Simulation summary

We ran optB88-vdW on HfTi3N4 in P4/mmm, no. 123 (remark: doubtful: it includes the strain energy of another functional's geometry) and found that its formation energy is -1.93 eV per atom.

We ran r²SCAN on Pb2SrInO6 in Fm-3m (remark: doubtful: it includes the strain energy of another functional's geometry) and found that its formation energy is -0.96 eV per atom.

We ran MACE-MPA-0 (machine-learned potential) on Ag6Al5GaO12 in P-31m and found that its formation energy is -1.97 eV per atom.

We ran LDA on a 2D form of MoWS4 and found that its formation energy is -1.03 eV per atom.

When Pd5BiSn in R3m, no. 160 is calculated with PBEsol (remark: doubtful: it includes the strain energy of another functional's geometry), the formation energy is -0.20 eV per atom.

When SnGeSeTe in Pmn2_1, no. 31 is calculated with optB88-vdW, the formation energy is -0.29 eV per atom.

When Au5AgSn6 in P-3m1, no. 164 is calculated with PBEsol, the formation energy is -0.19 eV per atom.

We ran r²SCAN on In2ScLaO6 in P-6m2, no. 187 and found that its formation energy is -2.49 eV per atom.

We ran PBE on Ti2PdSi3 in C222, no. 21 and found that its formation energy is -0.46 eV per atom.

When YSc2InN4 in Cmme is calculated with PBEsol, the formation energy is -1.41 eV per atom.

We ran r²SCAN on Hf2Nb2CN3 in R-3m, no. 166 and found that its formation energy is -1.40 eV per atom.

When SiGe5N8 in Pm is calculated with r²SCAN (remark: doubtful: it includes the strain energy of another functional's geometry), the formation energy is -0.33 eV per atom.

When L12 Ni3Pd in Pm-3m is calculated with r2SCAN+rVV10 (remark: doubtful: it includes the strain energy of another functional's geometry), the formation energy is 0.03 eV per atom.

We ran MACE-MPA-0 (machine-learned potential) on Y2PN in P4/mmm, no. 123 and found that its formation energy is -1.33 eV per atom.

We ran r²SCAN on beta-HGaO2 in Pmn2_1, no. 31 (remark: doubtful: it includes the strain energy of another functional's geometry) and found that its formation energy is -1.73 eV per atom. In the lab, HGaO2 (Pnma) shows a formation enthalpy of -705.1 kJ/mol, or -1.827 eV/atom (powder, from solubility measurements and heat-capacity entropy).

When Ag2Ga2SeTe3 in Fmm2 is calculated with PBEsol, the formation energy is -0.09 eV per atom.